Calculated properties

1. Ca₂MgNSb (No. 123): DFT-LDA Voigt–Reuss–Hill shear modulus 61.35 GPa, E_VRH 144.4 GPa, c11 160.0 GPa, c12 17.47 GPa, c13 41.73 GPa, c33 148.9 GPa
2. Sr₂Au₃Ge (No. 166): HSEsol c33 104.5 GPa, c44 22.42 GPa, ν_VRH 0.345, polycrystalline P-wave velocity 3.213 km s⁻¹, aggregate shear-wave velocity V_S 1.565 km s⁻¹, Θ_D (elastic) 186.7 K
3. Pd₂Ga₃ (No. 164), lattice fixed to that of Pd₂Al₃: GGA-PBEsol (remark: without LO-TO splitting) maximum zone-center phonon frequency (no LO-TO splitting) 230 cm⁻¹
4. Y₃O₄Br (No. 123): MACE-MPA-0 (machine-learned potential) (remark: doubtful: the cell is unstable against strain in DFT) c11 187.4 GPa, c12 58.40 GPa, c13 13.79 GPa, c33 77.37 GPa, c44 -9.98 GPa
5. Na3UO4 (I4/mmm): HSE06 hybrid DFT largest local spin magnetic moment μ_spin 0.800 μ_B
6. ordered Cd₀.₆Zn₀.₄S₀.₈Se₀.₂ (No. 160): r2SCAN meta-GGA (remark: without LO-TO splitting) maximum zone-center phonon frequency (no LO-TO splitting) 333 cm⁻¹
7. ordered AlP₀.₅Sb₀.₅ (No. 160), under biaxial strain of +1.2% in the (0001) plane: GGA-PBEsol elastic strain energy 2.989 meV atom⁻¹, mean in-plane normal stress in the tension-positive convention 1.612 GPa
8. CsK₃GaI₅ (No. 1): PET-MAD-S 1.6 (machine-learned potential) alloy formation enthalpy from the I4 parent compounds K₄GaI₅ and Cs₄GaI₅ 11.89 meV atom⁻¹
9. Hf₂GeAs₃ (No. 115): vdW-DF3-opt1 (remark: doubtful) density of states within about 0.4 eV of the Fermi energy 0.356 states/eV per atom
10. NiAs-type PtSn (P63/mmc), +1.6% biaxial strain in the (11-20) plane, other dimensions held: r2SCAN meta-GGA density of states within about 0.2 eV of the Fermi energy 0.367 states/eV per atom, avg. Fermi velocity v_F 9.846 10⁵ m/s, elastic strain energy 10.45 meV atom⁻¹, mean in-plane normal stress in the tension-positive convention 4.909 GPa
11. Cd₅HgS₅Se (No. 156): GGA-PBEsol enthalpy of formation -0.56 eV atom⁻¹
12. ZnTlAlSe₃Te (No. 1), under biaxial strain of -1% in the (001) plane: B3LYP (remark: without LO-TO splitting) maximum zone-center phonon frequency (no LO-TO splitting) 342 cm⁻¹
13. ordered BeSn₀.₅Ge₀.₅P₂ (No. 82): GGA-PBEsol (remark: without LO-TO splitting) maximum zone-center phonon frequency (no LO-TO splitting) 616 cm⁻¹
14. ordered Hf₀.₅Ti₀.₅SiS₄ (No. 119), uniaxially strained by -2.25% along [100]: PBE0 calculated minimum direct band gap 2.819 eV
15. SrMg₂PtGa (No. 107): r2SCAN meta-GGA density of states within about 0.2 eV of the Fermi energy 0.504 states/eV per atom, free-carrier plasma energy averaged over all directions 5.464 eV, ab-plane unscreened plasma frequency 5.244 eV, Drude plasma frequency for light polarized along c 5.878 eV, directionally averaged resistivity–mean free path product 12.70 10⁻¹⁶ Ω m², ρλ perpendicular to the c-axis 12.94 10⁻¹⁶ Ω m²
16. SrGaAlS₄ (No. 125): PET-MAD-S 1.6 (machine-learned potential) c44 23.37 GPa, highest Γ-point phonon frequency of the simulation cell 471.8 cm⁻¹, ν_VRH 0.249, polycrystalline P-wave velocity 4.755 km s⁻¹, aggregate shear-wave velocity V_S 2.749 km s⁻¹, Θ_D (elastic) 317.0 K
17. ScRhPt₂ (No. 123): PET-OMat-S (machine-learned potential) B_0 194 GPa
18. TaHfC₂ (No. 160): GGA-PBEsol density of states within about 0.2 eV of the Fermi energy 0.430 states/eV per atom, avg. Fermi velocity v_F 3.975 10⁵ m/s, Voigt–Reuss–Hill shear modulus 160.8 GPa, E_VRH 404.2 GPa, c11 509.3 GPa, c12 138.7 GPa; vs observed: TaHfC2 (alloy, Fm-3m): Young's modulus 559.3 GPa
19. CaTlO6Br (P312): MACE-MPA-0 (machine-learned potential) lowest q = 0 optical phonon frequency ν_opt (minus sign if imaginary) 35.10 cm⁻¹
20. WGe₂ (No. 139), under biaxial strain of +2% in the (001) plane: GGA-PBEsol lowest q = 0 optical phonon frequency ν_opt (minus sign if imaginary) 152.9 cm⁻¹
21. YbAgRuSi₂ (No. 22): HSE06 hybrid DFT volume 17.3 Å3/atom
22. InGa₃Al₂Sb₆ (No. 25): PET-OMAD-S (machine-learned potential) Voigt–Reuss–Hill shear modulus 25.69 GPa, E_VRH 65.38 GPa, ν_VRH 0.273, H_V (empirical estimate) 3.879 GPa, polycrystalline P-wave velocity 3.988 km s⁻¹, aggregate shear-wave velocity V_S 2.230 km s⁻¹
23. VRh₃Ga₂ (No. 123): GGA-PBEsol density of states within about 0.2 eV of the Fermi energy 0.503 states/eV per atom, Voigt–Reuss–Hill shear modulus 98.02 GPa, E_VRH 257.3 GPa, c11 381.5 GPa, c12 118.8 GPa, c13 190.1 GPa
24. GeZr₄S₃Se₇ (No. 156): r2SCAN+D3(BJ) lowest q = 0 optical phonon frequency ν_opt (minus sign if imaginary) 14.32 cm⁻¹
25. Li₃H₃P₂ (No. 6): GGA-PBEsol enthalpy of formation -0.34 eV atom⁻¹
26. Ag₂ZnSiSTe₃ (No. 8), lattice fixed to that of Ag₂CdSiSTe₃: r2SCAN meta-GGA lowest q = 0 optical phonon frequency ν_opt (minus sign if imaginary) 37.35 cm⁻¹
27. AuCu2In (I-4m2): PET-OMat-S (machine-learned potential) enthalpy of formation -0.05 eV atom⁻¹
28. Ta₂AlC MAX phase, under biaxial strain of -3% in the (112̄0) plane: r2SCAN meta-GGA volume 13.7 Å3/atom
29. MgCdZn2Te4 (P-42m): PET-MAD-S 1.6+D3(BJ) (machine-learned potential) lowest q = 0 optical phonon frequency ν_opt (minus sign if imaginary) 47.33 cm⁻¹, directionally averaged lattice thermal conductivity κ_L at 300 K 7.934 W/(m·K), phonon thermal conductivity perpendicular to the c-axis at 300 K 8.213 W/(m·K), κ_L along the c axis at 300 K 7.378 W/(m·K), κ_l,avg (300 K, no isotope scattering) 8.181 W/(m·K)
30. MgAg2TiSe4 (I-4), +1.5% shear strain between [110] and [001]: GGA-PBEsol elastic strain energy 0.199 meV atom⁻¹, τ 0.166 GPa
31. Sn₂AsS (No. 166), uniaxially strained by -3.6% along [112̄0], zero transverse strain: r2SCAN meta-GGA (remark: doubtful) elastic strain energy 9.023 meV atom⁻¹
32. Ga₂Al₂BAs₅ (No. 160): HSE06 hybrid DFT conduction-band effective mass 0.13 m₀